{"compound": "(10-10)-oriented ZrNiGa surface", "space_group": "P-62m", "system": "t_film = 17.7 Å", "method": "r2SCAN+SOC", "electronic density of states near the Fermi level (within about 0.2 eV) [states/eV per atom]": 0.520}
{"compound": "TiMo3", "space_group": "Fm-3m", "method": "PBEsol", "electronic density of states near the Fermi level (within about 0.4 eV) [states/eV per atom]": 0.795, "ΔE_mix vs. Im-3m Mo and Im-3m Ti [meV per atom]": -150.9}
{"compound": "CsRbAgP", "space_group": "Ama2", "method": "PBEsol", "remark": "doubtful", "static dielectric constant ε0": 12.7}
{"compound": "Mg3Y3IrAgCu", "space_group": "P3", "method": "OFR2", "electronic density of states near the Fermi level (within about 0.4 eV) [states/eV per atom]": 0.758}
{"compound": "(010)-oriented Sc5Bi surface", "space_group": "Cmmm", "system": "t_film = 13.9 Å", "method": "r2SCAN+SOC", "electron work function [eV]": 3.62}
{"compound": "KCa2O6I", "space_group": "R3", "system": "v_Ca^{0} (site 1 of 2), 40-atom supercell", "method": "HSE06", "calculated largest spacing between adjacent energy levels near the Fermi level [eV]": 3.071, "calculated energy separation between the highest filled and lowest empty states [eV]": 0.270, "total spin moment per cell [μ_B]": 2, "largest on-site spin moment [μ_B]": 0.429}
{"compound": "AgCNS", "space_group": "Pnnm", "system": "Se_S, 1/16 substitution", "method": "r2SCAN+D4", "calculated largest spacing between adjacent energy levels near the Fermi level [eV]": 2.755, "calculated energy separation between the highest filled and lowest empty states [eV]": 2.755, "lab value": "AgCNS (C2/c): band gap 3.4 eV (powder, nanostructure, diffuse reflectance)"}
{"compound": "FeIr4ZnGa2", "space_group": "P4/mmm", "system": "Fe_Ir^{0}, 32-atom supercell", "method": "r2SCAN", "average displacement of first-nearest-neighbor atoms away from the defect site [Å]": -0.019, "maximum host-atom displacement Δr_max [Å]": 0.078}